Calculated properties

PrNi12C6 (space group R-3m) by DFT (PBE) => lattice constant a 9.365 Å, lattice constant c 7.468 Å
LuF3 (space group No. 164) by DFT-LDA (remark: without LO-TO splitting) => highest zone-center phonon frequency 461 cm-1; vs experiment: LuF3 (Pnma): highest zone-centre phonon 528 cm⁻¹ (295 K, polarized Raman)
HgSb (space group No. 61) by DFT (PBEsol) => density of states within about 0.4 eV of the Fermi level 0.152 states/eV per atom
WMoO6 (space group No. 6), +3.6% biaxial strain in the (001) plane, other dimensions held by rev-vdW-DF2 (remark: doubtful) => mean electron effective mass 1.25 m_e
ThNiPb (space group No. 189) by PET-OMat-S (machine-learned potential) => lowest optical phonon at the zone centre (negative if imaginary) 43.75 cm⁻¹
Ga3AlO6 (space group No. 8), -0.5% biaxial strain in the (001) plane by DFT (PBEsol) => longest distance from Ga to its first shell of neighbours 2.061 Å, strain normal to the (001) plane 0.320 %
TaWS2Te2 (space group P-6m2) by PBE+D3(BJ) => volume 21.2 Å³/atom
SrPbNb2O6 (space group No. 123) by MACE-MPA-0 (machine-learned potential) => elastic constant C44 37.90 GPa
anatase (TiO2), -1% biaxial strain in the (001) plane by DFT-LDA => energy relative to the unstrained cell 2.110 meV/atom, mean in-plane stress, positive in tension -2.897 GPa
NbW3CrN5 (space group No. 156) by PW91 => volume 10.1 Å³/atom
AuAg3 (space group No. 59), +1.2% uniaxial strain along [010] by EAM (force field) => energy relative to the unstrained cell 0.992 meV/atom, uniaxial stress, positive in tension 1.554 GPa
tungstenite (WS2) (space group No. 194) by r2SCAN+rVV10 => elastic constant C33 48.88 GPa, elastic constant C44 15.96 GPa, Poisson's ratio (Hill average) 0.211
YScB2O6 (space group No. 148), +3% biaxial strain in the (0001) plane, other dimensions held by r2SCAN meta-GGA => mean electron effective mass 1.80 m_e
Ag3Cd (space group No. 194) by PET-MAD-S 1.6 (machine-learned potential) => volume 18.0 Å³/atom
VPtTe4 (space group No. 10), -2.4% biaxial strain in the (001) plane by DFT (PBEsol) => longest distance from V to its first shell of neighbours 2.697 Å, strain normal to the (001) plane 2.539 %
O3-NiO2, started as R-3m by PET-MAD-S 1.6 (machine-learned potential) (remark: doubtful: it includes the strain energy of another functional's geometry) => energy relative to the I4/m structure -55.62 meV/atom
Ba2ZrTiO6 (space group No. 123), +1.5% shear strain between [001] and [100] by DFT (PBEsol) => mean electron effective mass 0.60 m_e
Ti4S3Se4Te (space group P3m1) by rev-vdW-DF2 => formation energy -1.09 eV/atom
Na2CdSnTe4 (space group No. 121) by DFT (PBEsol) => calculated smallest direct gap 0.362 eV
CsSrBr3 (space group No. 62), -2.25% uniaxial strain along [010] by DFT (PBE) => calculated smallest direct gap 4.681 eV
Ag by DFT (PBE) => elastic constant C44 43.55 GPa, Poisson's ratio (Hill average) 0.360, longitudinal speed of sound in a polycrystal 3.600 km/s, transverse speed of sound in a polycrystal 1.682 km/s, elastic Debye temperature 215.9 K; vs experiment: C44 45.4 GPa (fcc, single crystal, 298 K, adiabatic), Poisson's ratio 0.367 (fcc), longitudinal speed of sound 3700 m/s (298 K, approximate typical value), transverse speed of sound 1.61 km/s (isotropic), Debye temperature 215 K (fcc)
Nb3Cr2Ga11Al2 (space group No. 65) by DFT (PBE) => volume 15.7 Å³/atom
SiSn (space group No. 51) by DFT (PBE) => volume 27.9 Å³/atom
wurtzite CdTe (space group No. 186), at 2 GPa by PBE0 => calculated smallest direct gap 2.172 eV; vs experiment: CdTe (P63mc): band gap 1.47 eV (film, UV-Vis absorption)
fluorite-type LuH2 (space group No. 225), -1% biaxial strain in the (001) plane by DFT (PBEsol) => lowest optical phonon at the zone centre (negative if imaginary) 1014 cm⁻¹
CuAgGeO3 (space group No. 25) by MACE-MPA-0 (machine-learned potential) => lowest optical phonon at the zone centre (negative if imaginary) 36.09 cm⁻¹
CaSrZr2O6 (space group No. 123) by HSE06@PBE => calculated smallest direct gap 5.621 eV
cinnabar HgTe (space group P3121) by r2SCAN meta-GGA => volume 32.7 Å³/atom; vs experiment: HgTe (F-43m): volume 33.70 Å³/atom (diffraction)
Ge3Si5 (space group No. 38), +2% biaxial strain in the (100) plane, other dimensions held by DFT (PBE) => energy relative to the unstrained cell 10.15 meV/atom, mean in-plane stress, positive in tension 3.600 GPa
Mo4STe7 (space group No. 156) by rev-vdW-DF2 => volume 24.3 Å³/atom
GeSi3O8 (space group No. 12), +2% biaxial strain in the (100) plane by WC => hole mass (harmonic mean over directions) 1.299 m_e
MgZnGeSb2 (space group No. 187), at 1.5 GPa by DFT (PBEsol) => volume 25.0 Å³/atom